Simulation summary

| Compound | Space group | System | Theory | Remark | Computed band gap E<sub>g</sub> [eV] | experimental value |
|---|---|---|---|---|---|---|
| Fe2Co2PtNi | Amm2 | +2.4% biaxial strain in the (010) plane | revPBE | - | 0.00 | - |
| Ge3Sn3N8 | Pm | +2% uniaxial strain along [001], other dimensions held | PBE | - | 0.39 | - |
| Ga1 In1 S2 | Pmn2<sub>1</sub>, orthorhombic | - | GW (G₀W₀@PBE) | - | 2.12 | - |
| As2 Ga2 In1 P1 | P3m1, trigonal | - | TPSS | - | 0.36 | - |
| Zn2SeTe | P3m1 | +3% biaxial strain in the (0001) plane | HSE06@PBE | - | 1.31 | unstrained ZnSe0.5Te0.5 (alloy, F-43m): band gap = 2.3 eV |
| Hf1 O8 Ti2 Zr1 | Cm, monoclinic | uniaxial strain ∥ [010]: -3% | HSE06 | - | 5.10 | - |
| Cd1 Hg2 Te5 Zn2 | Imm2, orthorhombic | uniaxial strain ∥ [100]: +2.25% | r2SCAN | - | 0.44 | - |
| sarcopside-type Ni<sub>3</sub>P<sub>2</sub>O<sub>8</sub> | P2<sub>1</sub>/c, monoclinic | under 9 GPa | r2SCAN | - | 2.34 | Ni3P2O8 (P21/c) at ambient pressure: band gap = 4.74 eV (powder, diffuse reflectance) |
| Al1 As2 Ga1 | P1, triclinic | - | HSE06@PBE | - | 1.68 | - |
| H3 Mg3 N1 | Pm-3m, cubic | - | GW (G₀W₀@PBE) | - | 4.78 | - |
| Cl4 Co1 Li2 | Cmmm, orthorhombic | uniaxial strain ∥ [010]: +1.5% | r2SCANh | doubtful: the cells may differ in a second way, such as a distortion that only some of them made, so their differences needn't come from the stated change | 2.51 | - |
| alpha-SnSe | Pnma | +3.6% shear strain between [001] and [100] | PBE | doubtful | 0.75 | unstrained SnSe (Pnma): band gap = 0.88 eV (polycrystal, 95% dense, UV-Vis-NIR reflectance) |
| 2H-Si | - | +0.5% isotropic strain within the (10-10) plane | GW (G₀W₀@LDA) | - | 0.96 | unstrained Si (4-layer polytype, P63/mmc): band gap = 1.2 eV (optical transmission) |
| Ca1 O6 Sn2 Sr1 | P4/mmm, tetragonal | - | LDA | - | 1.02 | - |
| N2 Nb1 Ta1 | P3m1, trigonal | uniaxial strain ∥ [11-20]: -2% | PBEsol | - | 0.00 | - |
| Al3 N4 Y1 | Pm-3m, cubic | - | PBE | - | 1.51 | - |